We ran r2SCAN on Pb2AlBiO6 (No. 225) and found that its average electron effective mass is 0.24 m₀.
When marcasite-type RuAs2 is calculated with RPBE, the cell volume per atom is 17.5 Å³ per atom. When RuAs2 (Pnnm) is measured, the volume is 16.61 Å³/atom (diffraction).
When vacancy-ordered double perovskite Rb2SnBr6 (-2.25% biaxial strain in the (001) plane, other dimensions held) is calculated with PBEsol (remark: doubtful), the harmonic mean of the directional hole effective masses is 0.946 m₀.
We ran LDA on GaVCSn (No. 156) (on the lattice of GaVCGe) and found that its density of states N(E) averaged over approximately E_F ± 0.2 eV is 0.652 states/eV per atom and its mean Fermi velocity ⟨v_F⟩ is 2.648 10⁵ m/s.
When RuAl2Co (No. 225) (at 5 GPa) is calculated with PBE, the cell volume per atom is 12.3 Å³ per atom.
When γ-InSe (R3m) (-3% uniaxial strain along [0001], other dimensions held) is calculated with HSE06@PBE (remark: doubtful: a single step from semilocal orbitals may not be sound here), the calculated energy gap is 0.65 eV. As measured, unstrained InSe (rhombohedral, R3m) has a band gap of 1.32 eV (indirect).
We ran PBEsol on 21R-SiC (No. 160) (+4.5% uniaxial strain along [0001]) and found that its calculated lowest direct bandgap is 2.803 eV. Experiment gives unstrained SiC (3C, F-43m) a smallest direct gap of 5.8 eV (X5v-X1c critical point transition, assigned with band calculation, reflectivity).
We ran PBE on Pd3NiGe4 (Pm) and found that its cell volume per atom is 16.1 Å³ per atom.
We ran PBEsol on InGaAlSb3 (No. 44) (+3% shear strain between [010] and [100]) (remark: without LO-TO splitting) and found that its highest phonon wavenumber at q = 0 (without LO–TO splitting) is 316 cm⁻¹.
We ran PBE+D3(BJ) on InB3N3P (No. 156) and found that its heat of formation is 0.35 eV/atom.
When Hf2TiNbN4 (No. 65) (+0.5% biaxial strain in the (001) plane) is calculated with PBEsol, the density of states N(E) averaged over approximately E_F ± 0.2 eV is 0.401 states/eV per atom, the E_strain is 0.843 meV/atom and the mean in-plane stress σ_∥ (positive = tensile) is 2.889 GPa.
When SnSb2S2Te2 (No. 160) (+1.2% biaxial strain in the (0001) plane) is calculated with rev-vdW-DF2, the E_strain is 1.847 meV/atom and the mean in-plane stress σ_∥ (positive = tensile) is 0.886 GPa.
We ran r2SCAN on In2Al3P4As (R3m) (on the lattice of Ga2Al3P4As) and found that its calculated lowest direct bandgap is 2.587 eV.
When TiWN2 (No. 156) is calculated with PBEsol, the density of states N(E) averaged over approximately E_F ± 0.4 eV is 0.363 states/eV per atom and the ΔE relative to the P-6m2 ordered structure (8% unlike pairs) is -96.68 meV/atom.
When GaAl3O6 (No. 148) is calculated with LDA (remark: doubtful: it includes the strain energy of another functional's geometry), the heat of formation is -3.08 eV/atom.
When Ga6SbAs5 (P3m1) is calculated with MACE-MPA-0+D3(BJ) (machine-learned potential), the bulk modulus B is 70 GPa.
When ZrNiCu (P-62m) is calculated with r2SCAN, the calculated energy gap is 0.00 eV.
When CaMgCl4 (C2/m) is calculated with PET-OMAD-S+D3(BJ) (machine-learned potential), the bulk modulus B is 23 GPa.
We ran HSE03 on Al4GaB7N12 (No. 156) and found that its calculated lowest direct bandgap is 3.830 eV.
When AgCuO4 (Imma) (+1% uniaxial strain along [010]) is calculated with LDA, the calculated energy gap is 0.00 eV.
We ran PBEsol on Sc6InB2Sb (P4/mmm) and found that its heat of formation is -0.59 eV/atom.
We ran PBEsol on Fe2Co4PbSi (No. 166) (-1% biaxial strain in the (0001) plane) and found that its total magnetic moment per atom is 1.16 μB per atom.
When TiNbCN (No. 8) is calculated with SCAN, the density of states N(E) averaged over approximately E_F ± 0.4 eV is 0.327 states/eV per atom.
When wurtzite CdSe (No. 186) is calculated with PBEsol (remark: without LO-TO splitting), the highest phonon wavenumber at q = 0 (without LO–TO splitting) is 185 cm⁻¹.
When Mn3TeO6 (No. 146) is calculated with PBEsol, the a is 5.308 angstrom, the lattice parameter c is 13.97 angstrom, the crystallographic density D_x is 5.678 g cm⁻³ and the nearest-neighbor distance averaged over all atoms is 2.004 angstrom. Measurements on Mn3TeO6 (Mg3TeO6 type, R-3) find a density of 5.19 g/cm³ (pycnometry).
When InGaAl2N4 (Pm) (-1.2% biaxial strain in the (010) plane) is calculated with PBEsol, the cell volume per atom is 11.7 Å³ per atom.
We ran GW (G₀W₀@PBEsol) on α-quartz SiO2 (-1.5% biaxial strain in the (0001) plane) and found that its calculated lowest direct bandgap is 8.974 eV. Experimentally, unstrained SiO2 (P42/mnm) has an optical gap of 8.75 eV (single crystal, 290 K, optical absorption threshold).
We ran MACE-MPA-0 (machine-learned potential) on Ge2HfSnO6 (P4/mmm) and found that its lowest zone-center optical phonon frequency (negative if imaginary) is -240.5 cm⁻¹.
We ran PBEsol on an atomically thin sheet of GaSe and found that its electron affinity χ is 3.66 eV.
We ran rigid-ion Morse (force field) on MgGeO3 ilmenite and found that its relative energy E_rel (reference: C2/c structure) is -33.80 meV/atom.
When W3MoSe8 (No. 187) is calculated with PBEsol, the harmonic mean of the directional hole effective masses is 0.864 m₀.
When Pt2PdNiSi4 (No. 6) (+1% uniaxial strain along [001]) is calculated with PBE, the cell volume per atom is 14.6 Å³ per atom.